At the GGA-PBEsol level, In4SbAs3 [P3m1] shows a lattice parameter a of 4.374 Å, a unit-cell edge length c of 14.39 Å, a ρ_calc of 5.613 g/cc, a mean nearest-neighbour distance of 2.661 Å, a smallest first-neighbour distance of antimony of 2.755 Å and a longest Sb bond length in the first coordination shell of 2.825 Å.

According to r2SCAN+D3(BJ), trigonal In2Ga6Se5S3 [P3m1, trigonal] (biaxially strained by -1.5% in the (0001) plane) has a lattice parameter a of 3.691 Å, a unit-cell edge length c of 32.46 Å, a ρ_calc of 4.938 g/cc, a mean nearest-neighbour distance of 2.443 Å, a smallest first-neighbour distance of gallium of 2.361 Å and a longest Ga bond length in the first coordination shell of 2.609 Å.

In experiments on SrRuO3 (orthorhombic, Pnma) at ambient pressure, the density is 6.484 g/cm³. According to GGA-PBEsol, orthorhombic SrRuO3 [Cmcm, orthorhombic] (under an applied pressure of 5 GPa) has a lattice parameter a of 3.184 Å, a cell length b of 9.846 Å, a unit-cell edge length c of 7.347 Å, a ρ_calc of 6.825 g/cc, a mean nearest-neighbour distance of 2.072 Å and a shortest interatomic distance involving Ru of 1.919 Å.

According to GGA-PBE, Al2NP [R3m] (-2.25% uniaxial strain along [0001]) has a lattice parameter a of 3.500 Å, a unit-cell edge length c of 17.08 Å, a ρ_calc of 2.720 g/cc, a mean nearest-neighbour distance of 2.028 Å, a smallest first-neighbour distance of aluminum of 1.891 Å and a longest Al bond length in the first coordination shell of 2.079 Å.

According to GGA-PBE, hexagonal BaZrS3 [P63/mmc, hexagonal] has a lattice parameter a of 6.928 Å, a unit-cell edge length c of 6.257 Å, a ρ_calc of 4.147 g/cc and a mean nearest-neighbour distance of 2.745 Å.

At the GGA-PBE level, hexagonal Ge3Hf3N8 [P-6, hexagonal] (under an applied pressure of 10 GPa) shows a lattice parameter a of 8.268 Å, a unit-cell edge length c of 3.232 Å, a ρ_calc of 7.511 g/cc, a mean nearest-neighbour distance of 1.892 Å and an average distance from the Hf site to its 4 nearest neighbors of 2.039 Å.

At the r²SCAN level, Ga6Al2P7As [P3m1] (+2.25% biaxial strain in the (0001) plane) shows a lattice parameter a of 3.951 Å, a unit-cell edge length c of 25.28 Å, a ρ_calc of 3.712 g/cc, a mean nearest-neighbour distance of 2.382 Å, a smallest first-neighbour distance of phosphorus of 2.376 Å and a longest P bond length in the first coordination shell of 2.407 Å.

According to GGA-PBEsol, tetragonal MoAg [P4/mmm, tetragonal] (biaxially strained by +2.4% in the (001) plane) has a lattice parameter a of 2.706 Å, a unit-cell edge length c of 4.379 Å, a ρ_calc of 10.56 g/cc, a mean nearest-neighbour distance of 2.706 Å, a smallest first-neighbour distance of molybdenum of 2.706 Å and a longest Mo bond length in the first coordination shell of 2.908 Å.

At the GGA-PBEsol level, tetragonal MnFePd3Ni3 [P-4m2, tetragonal] (biaxially strained by +1% in the (001) plane) shows a lattice parameter a of 3.716 Å, a unit-cell edge length c of 7.319 Å, a ρ_calc of 9.961 g/cc, a mean nearest-neighbour distance of 2.552 Å, a smallest first-neighbour distance of palladium of 2.540 Å and a longest Pd bond length in the first coordination shell of 2.697 Å.

According to GGA-PBE, trigonal Ba2CrMnO6 [P-3m1, trigonal] (biaxially strained by +2% in the (0001) plane) has a lattice parameter a of 5.912 Å, a unit-cell edge length c of 4.743 Å, a ρ_calc of 5.525 g/cc, a mean nearest-neighbour distance of 2.134 Å, a smallest first-neighbour distance of barium of 2.962 Å and a longest Ba bond length in the first coordination shell of 3.061 Å.

At the GGA-PBEsol level, monoclinic Co2GeSi [P21, monoclinic] (+2.4% strain applied along the [001] axis) shows a lattice parameter a of 4.448 Å, a cell length b of 4.445 Å, a unit-cell edge length c of 9.173 Å, a ρ_calc of 8.005 g/cc, a mean nearest-neighbour distance of 2.318 Å and a smallest first-neighbour distance of silicon of 2.302 Å.

According to GGA-PBE, trigonal Nb3Mn8Al [P3m1, trigonal] (biaxially strained by -3% in the (0001) plane) has a lattice parameter a of 4.622 Å, a unit-cell edge length c of 8.110 Å, a ρ_calc of 8.248 g/cc, a mean nearest-neighbour distance of 2.429 Å, a smallest first-neighbour distance of aluminum of 2.715 Å and a longest Al bond length in the first coordination shell of 2.900 Å.

According to GGA-PBE, Ca2Cr6P5 [I4/mmm] has a lattice parameter a of 3.920 Å and a unit-cell edge length c of 26.14 Å.

At the GGA-PBEsol level, tetragonal InGaN2 [P-4m2, tetragonal] (biaxially strained by +0.5% in the (001) plane) shows a lattice parameter a of 3.353 Å, a unit-cell edge length c of 4.754 Å, a ρ_calc of 6.603 g/cc, a mean nearest-neighbour distance of 2.017 Å, a smallest first-neighbour distance of nitrogen of 1.976 Å and a longest N bond length in the first coordination shell of 2.141 Å.

At the GGA-PBE level, CdZn4S4Te [R3m] shows a lattice parameter a of 4.019 Å, a unit-cell edge length c of 49.56 Å, a ρ_calc of 4.525 g/cc and a mean nearest-neighbour distance of 2.407 Å.

According to GGA-PBEsol, monoclinic LaTa3O9 [C2/m, monoclinic] (+0.8% strain applied along the [001] axis) has a lattice parameter a of 16.67 Å, a cell length b of 5.530 Å, a unit-cell edge length c of 9.750 Å, a ρ_calc of 7.495 g/cc, a mean nearest-neighbour distance of 2.001 Å and a smallest first-neighbour distance of lanthanum of 2.595 Å.

According to GGA-PBEsol, orthorhombic FeCoPtNi [Pmmm, orthorhombic] has a lattice parameter a of 3.590 Å, a cell length b of 3.616 Å, a unit-cell edge length c of 3.695 Å, a ρ_calc of 12.76 g/cc and a mean nearest-neighbour distance of 2.548 Å.

According to r²SCAN, cubic Sr2PbSnO6 [Fm-3m, cubic] has a lattice parameter a of 8.300 Å, a ρ_calc of 6.937 g/cc and a mean nearest-neighbour distance of 2.221 Å.

According to r²SCAN, hexagonal Au2AgSn [P-6m2, hexagonal] (biaxially strained by +1.6% in the (0001) plane) has a lattice parameter a of 4.327 Å, a unit-cell edge length c of 5.437 Å, a ρ_calc of 11.69 g/cc, a mean nearest-neighbour distance of 2.766 Å, a smallest first-neighbour distance of tin of 2.852 Å and a longest Sn bond length in the first coordination shell of 2.852 Å.

As measured, unstrained BaMn2Sb2 (tetragonal ThCr2Si2-type, I4/mmm) has a = 4.397, c = 14.33 Å (single crystal, 300 K, single-crystal XRD). According to GGA-PBEsol, tetragonal BaMn2Sb2 [I4/mmm, tetragonal] (+2.4% strain applied along the [110] axis) (remark: not the ground state) has a lattice parameter a of 4.491 Å, a unit-cell edge length c of 12.33 Å, a ρ_calc of 6.553 g/cc, a mean nearest-neighbour distance of 2.832 Å, a smallest first-neighbour distance of manganese of 2.652 Å and a longest Mn bond length in the first coordination shell of 2.652 Å.

Experiment gives AuSn4 (Ccce) a = 6.516 Å (298 K, Bond X-ray diffractometry, on the paper's own axes). Experiment gives unstrained AuSn4 (η, PtSn4 type, Aea2) a density of 9.2 g/cm³. At the r²SCAN level, eta-AuSn4 [Ccce, orthorhombic] (biaxially strained by +1% in the (001) plane) shows a lattice parameter a of 6.557 Å, a cell length b of 12.16 Å, a unit-cell edge length c of 6.475 Å, a ρ_calc of 8.644 g/cc, a mean nearest-neighbour distance of 2.901 Å and a smallest first-neighbour distance of tin of 2.901 Å.

At the PBE+U level, CaPrCrO4 [Cmc21] shows a lattice parameter a of 5.435 Å, a cell length b of 11.99 Å and a unit-cell edge length c of 5.614 Å.

At the GGA-PBE level, C14 Nb2Co3Si shows a lattice parameter a of 4.864 Å and a unit-cell edge length c of 7.548 Å.

At the GGA-PBE level, Ge5Si3 [Cm] shows a lattice parameter a of 27.16 Å, a cell length b of 3.983 Å, a unit-cell edge length c of 6.883 Å, a ρ_calc of 4.126 g/cc, a mean nearest-neighbour distance of 2.425 Å and a lattice parameter β (conventional cell) of 104.7 °.

According to GGA-PBE, Nb3CrCN2 [I4mm] (at 6 GPa) has a lattice parameter a of 4.328 Å, a unit-cell edge length c of 8.574 Å, a ρ_calc of 7.668 g/cc, a mean nearest-neighbour distance of 2.086 Å and an average distance from the Cr site to its 5 nearest neighbors of 2.130 Å.

According to GGA-PBE, SnSi5C4Ge2 [P3m1] (-0.5% uniaxial strain along [1-100]) has a lattice parameter a of 3.386 Å, a unit-cell edge length c of 17.50 Å, a ρ_calc of 4.313 g/cc, a mean nearest-neighbour distance of 1.989 Å, a smallest first-neighbour distance of tin of 2.127 Å and a longest Sn bond length in the first coordination shell of 2.128 Å.

According to GGA-PBE, Co3Cu3Cd2N2 [P-4m2] (+0.8% biaxial strain in the (001) plane) has a lattice parameter a of 3.929 Å, a unit-cell edge length c of 7.795 Å, a ρ_calc of 8.559 g/cc, a mean nearest-neighbour distance of 2.105 Å, a smallest first-neighbour distance of cobalt of 1.888 Å and a longest Co bond length in the first coordination shell of 1.965 Å.

According to GGA-PBEsol, a sheet of HfSnSeS3 (uniaxial strain εxx = +1%, x ∥ shortest lattice vector) has a lattice parameter a of 7.325 Å, a cell length b of 12.76 Å, a mean nearest-neighbour distance of 2.568 Å, a separation of the outermost nuclei along the surface normal of 3.281 Å, a smallest first-neighbour distance of selenium of 2.666 Å and a longest Se bond length in the first coordination shell of 2.713 Å.

At the GGA-PBEsol level, PdAu [R-3m] (+1% biaxial strain in the (0001) plane) shows a lattice parameter a of 2.846 Å, a unit-cell edge length c of 13.59 Å, a ρ_calc of 15.86 g/cc, a mean nearest-neighbour distance of 2.798 Å, a smallest first-neighbour distance of gold of 2.798 Å and a longest Au bond length in the first coordination shell of 2.846 Å.

According to GGA-PBEsol, tetragonal Mn3Al [I4/mmm, tetragonal] has a lattice parameter a of 3.752 Å, a unit-cell edge length c of 6.799 Å, a ρ_calc of 6.655 g/cc, a mean nearest-neighbour distance of 2.532 Å, a smallest first-neighbour distance of aluminum of 2.532 Å and a longest Al bond length in the first coordination shell of 2.653 Å.

According to GGA-PBE, trigonal LaY2LuO6 [P3m1, trigonal] (+4.5% strain applied along the [0001] axis) has a lattice parameter a of 3.678 Å, a unit-cell edge length c of 12.39 Å, a ρ_calc of 6.723 g/cc, a mean nearest-neighbour distance of 2.300 Å, a smallest first-neighbour distance of lanthanum of 2.282 Å and a longest La bond length in the first coordination shell of 2.682 Å.

As measured, NiSi (Pnma) has a = 5.173, b = 3.338, c = 5.605 Å (diffraction, on the paper's own axes). As measured, unstrained NiSi (orthorhombic, Pnma) has a density of 5.92 g/cm³ (theoretical density). At the GGA-PBE level, orthorhombic NiSi [Pnma, orthorhombic] (+0.5% strain applied along the [010] axis) shows a lattice parameter a of 5.186 Å, a cell length b of 3.358 Å, a unit-cell edge length c of 5.618 Å, a ρ_calc of 5.891 g/cc, a mean nearest-neighbour distance of 2.288 Å and a smallest first-neighbour distance of nickel of 2.288 Å.